{"formula": "Mg-Pt-Cd compound MgPtCd", "sg": "No. 216", "case": "(110) surface", "xc": "r2SCAN", "work function [eV]": 4.0}
{"formula": "LiHfCu4", "sg": "F-43m", "case": "(110) surface", "xc": "r2SCAN", "work function [eV]": 4.3}
{"formula": "Hf-Re-Ir compound Hf2ReIr", "sg": "No. 225", "case": "(331) surface", "xc": "r2SCAN", "work function [eV]": 4.2}
{"formula": "MnP-type IrSi(011) slab", "xc": "r²SCAN+rVV10", "work function [eV]": 4.9, "expt.": "IrSi (Pnma): work function 5.08 eV (photoemission in UHV)"}
{"formula": "Ba2HfTaO6 (barium hafnium tantalum oxide)", "sg": "No. 225", "case": "(100) surface", "xc": "r2SCAN", "work function [eV]": 2.0}
{"formula": "Ta4RePt2", "sg": "I4/mmm", "case": "(001) surface", "xc": "r2SCAN", "work function [eV]": 5.1}
{"formula": "Co-Al compound CoAl3", "sg": "No. 194", "case": "(10-10) surface, without spin polarization", "xc": "r2SCAN", "work function [eV]": 3.8}
{"formula": "SrCu9Si4", "sg": "I4/mcm", "case": "(001) surface", "xc": "r2SCAN", "work function [eV]": 3.1}
{"formula": "Zr11C10O2(0001) slab", "sg": "No. 164", "xc": "PBEsol", "work function [eV]": 5.3}
{"formula": "Lu-Ni compound LuNi", "sg": "No. 221", "case": "(111) surface, without spin polarization", "xc": "r2SCAN", "work function [eV]": 3.2}
{"formula": "Ni3Sn-type La3Al", "sg": "P63/mmc", "case": "(10-10) surface", "xc": "r2SCAN", "work function [eV]": 2.8}
{"formula": "Fe3InN", "sg": "Pm-3m", "case": "(110) surface", "xc": "r2SCAN", "work function [eV]": 4.2}
{"formula": "LaPd2Ga3", "sg": "P6/mmm", "case": "(11-20) surface", "xc": "PBEsol", "work function [eV]": 4.0}
{"formula": "La-Co-Pt compound LaCo3Pt2", "sg": "No. 191", "case": "(10-10) surface", "xc": "r2SCAN", "work function [eV]": 2.5}
{"formula": "AgCu3O4 (silver copper oxide)", "sg": "No. 187", "case": "(11-20) surface", "xc": "r2SCAN", "work function [eV]": 5.6}
{"formula": "Pt3Te8 (platinum telluride)", "sg": "No. 148", "case": "(02-21) surface", "xc": "r²SCAN+rVV10", "work function [eV]": 4.8}